{"compound": "Gd2CCl2", "space_group": "P3m1", "method": "r2SCAN+rVV10", "V/N [A^3/atom]": 22, "measured": "Gd2CCl2 (P-3m1): volume 23.20 Å³/atom (diffraction)"}
{"compound": "NaPtPb", "space_group": "P4/nmm", "method": "r2SCAN", "V/N [A^3/atom]": 25}
{"compound": "Mg2TiB6", "space_group": "P6/mmm", "method": "PBE", "V/N [A^3/atom]": 9}
{"compound": "MnCoGa", "space_group": "P3m1", "method": "r2SCAN", "V/N [A^3/atom]": 12}
{"compound": "β-tetrabromosilane", "method": "r2SCAN+D4", "V/N [A^3/atom]": 34, "measured": "volume 33.91 Å³/atom (147 K, diffraction)"}
{"compound": "Cs2AgI", "space_group": "R-3m", "method": "HSE06", "V/N [A^3/atom]": 60}
{"compound": "LiGdSn2", "space_group": "Cmcm", "method": "r2SCAN", "V/N [A^3/atom]": 24}
{"compound": "Hg3S2Cl2", "space_group": "F222", "method": "r2SCAN", "V/N [A^3/atom]": 28, "measured": "Hg3S2Cl2 (I213): volume 25.60 Å³/atom (diffraction)"}